Q: What does r2SCAN give for ThCoGe in Pnma?
A: The maximum magnetic moment on an individual atom is 1.20 μ_B, the μ_0M_s is 0.19 T, the abs((N_↑ − N_↓)/(N_↑ + N_↓)) at EF is 19 % and the energy change from FM to the most stable non-FM ordering is 8 meV per magnetic atom.

Q: What does r2SCAN+rVV10 give for SrMo6Te6 in P-6?
A: The volume per atom is 26 Å3/atom.

Task: estimate the r2SCAN+U+rVV10 result for a (112)-oriented surface of double perovskite strontium nickel tungstate in I4/m.
Answer: surface energy σ 1.5 J m-2

Q: What does r2SCAN give for Sc2W3Si4 in Pnma?
A: The incompressibility is 193 GPa.

Q: What does r2SCAN give for TiVN2 in P4/mmm?
A: The modulus of rigidity (G) is 197 GPa and the Young's modulus is 479 GPa.

Task: estimate the QSGW with the vertex result for baddeleyite-type tantalum oxide nitride.
Answer: bandgap Eg (QSGW + vertex) 3.47 eV and Eg^dir (QSGW + vertex) 3.72 eV
As measured, it has a band gap of 2.4 eV and a smallest direct gap of 2.67 eV (powder, optical).

Task: estimate the r2SCAN result for Cr3Rh7 in C2/m.
Answer: maximum magnetic moment on an individual atom 2.72 μ_B and energy change from FM to the most stable non-FM ordering -134 meV per magnetic atom

Task: estimate the r2SCAN+rVV10 result for a (1-10)-oriented surface of Au3Ga(NO2)4(NO3)16 in P-1.
Answer: surface energy σ 0.3 J m-2

Task: estimate the r2SCAN+rVV10 result for Hg5SeS4 in P3m1.
Answer: volume per atom 26 Å3/atom

Q: What does r2SCAN give for a (100)-oriented surface of GaSiO3 in I41/a?
A: The surface energy σ is 0.9 J m-2.

Task: estimate the r2SCAN result for La12MgNi6 in Im-3.
Answer: calculated density 6.29 g cm⁻³, decomposition energy ΔEd (compound minus competing phases) -13 meV atom⁻¹, cohesive energy Ec 4.27 eV/atom and electronic density of states at the Fermi level N(EF) 0.97 per eV per atom

Q: What does r2SCAN+rVV10 give for BiMoO4 in Pnna?
A: The calculated density is 7.67 g cm⁻³, the decomposition energy ΔEd (compound minus competing phases) is 59 meV atom⁻¹, the cohesive energy Ec is 5.16 eV/atom and the electronic density of states at the Fermi level N(EF) is 0.23 per eV per atom.

Task: estimate the r2SCAN result for a (11-20)-oriented surface of Au2Cd3 in R-3m.
Answer: surface energy σ 0.7 J m-2

Q: What does r2SCAN give for a (101)-oriented surface of CaGa4 in I4/mmm?
A: The surface energy σ is 0.7 J m-2.

Q: What does HSE06+D3 give for AgZnGaS3 in Cm?
A: The calculated band gap is 2.0 eV.

Task: estimate the r2SCAN result for Ni15CuSi24 in P3m1.
Answer: calculated band gap 0.0 eV

Q: What does r2SCAN+rVV10 give for ScNb2B6 in P6/mmm?
A: The magnetic moment per atom is 0.0 μ_B/atom.

Task: estimate the r2SCAN result for Sc2C (discandium carbide) in P-3m1.
Answer: maximum magnetic moment on an individual atom 0.10 μ_B, μ_0M_s 0.00 T, abs((N_↑ − N_↓)/(N_↑ + N_↓)) at EF 0.00 % and energy change from FM to the most stable non-FM ordering -26 meV per magnetic atom

Q: What does r2SCAN give for Fe12GaSi3 in R-3m?
A: The maximum magnetic moment on an individual atom is 2.66 μ_B, the μ_0M_s is 1.75 T, the abs((N_↑ − N_↓)/(N_↑ + N_↓)) at EF is 45 % and the energy change from FM to the most stable non-FM ordering is 60 meV per magnetic atom.

Q: What does r2SCAN, against HSE06's band edges give for Mn on Bi's site in La4Bi2O9 in P1?
A: The donor transition level below the conduction band minimum is 2.82 eV, the acceptor level above the VBM is 2.56 eV and the depth of the defect's deepest level from the nearer band edge is 1.04 eV.

Task: estimate the r2SCAN+rVV10 result for Tl4GeI6 in P4/mnc.
Answer: calculated density 6.75 g cm⁻³, decomposition energy ΔEd (compound minus competing phases) -7 meV atom⁻¹ and cohesive energy Ec 2.62 eV/atom

Task: estimate the PBEsol result for V5CAs3 in P63/mcm.
Answer: calculated density 7.32 g cm⁻³, decomposition energy ΔEd (compound minus competing phases) 67 meV atom⁻¹ and electronic density of states at the Fermi level N(EF) 0.88 per eV per atom

Q: What does r2SCAN+rVV10 give for CdZn4Se4S in Imm2?
A: The hydrogenic donor binding energy is 21.7 meV, the aB* of a hydrogen-like donor is 35.5 Å and the static permittivity εs in the screened Coulomb potential of a point charge is 9.3.

Q: What does r2SCAN, against HSE06's band edges give for a V_S center in MgZn2S3 in Cmc21?
A: The donor transition level below the conduction band minimum is 1.95 eV, the acceptor level above the VBM is 3.35 eV and the depth of the defect's deepest level from the nearer band edge is 1.87 eV.

Q: What does r2SCAN+U+rVV10 give for CoCrTeO6 in P21212?
A: The E_f is -1.4 eV/atom.

Q: What does r2SCAN+U, at the ground state's structure give for KNa2GdBr6 in R3?
A: The Ce(III) 5d level depth below EC (est.) is 0.95 eV.

Q: What does r2SCAN give for CuPN2 in I-42d (no spin)?
A: The E_f is -0.3 eV/atom.

Task: estimate the DD-r2SCANH with spin-orbit coupling result for Ag2W2O7 (silver pyrotungstate) in P-1.
Answer: calculated band gap 3.4 eV

Q: What does r2SCAN+rVV10, averaged at 300 K give for Ga3AlN4 in Pm?
A: The average hole effective mass is 1.53 m_e.

Task: estimate the r2SCAN+rVV10 result for TiRh3Zn2 in Cmmm.
Answer: magnetic moment per atom 0.0 μ_B/atom

Task: estimate the r2SCAN result for a (210)-oriented surface of NiIrSi in Pnma (without spin polarization).
Answer: work function φ 5.0 eV

Q: What does r2SCAN+rVV10 give for Ba7Al4Ge9 in Fmm2?
A: The elongation of the Wulff polyhedron is 1.04, the particle flatness (Wulff model) is 1.07, the Wulff area fraction of the main facet family is 36 %, the average surface energy of the equilibrium crystal shape is 0.77 J m-2, the formation energy ΔEf for a 5 nm crystallite is -0.461 eV/atom and the Wadell sphericity of the Wulff polyhedron is 0.95.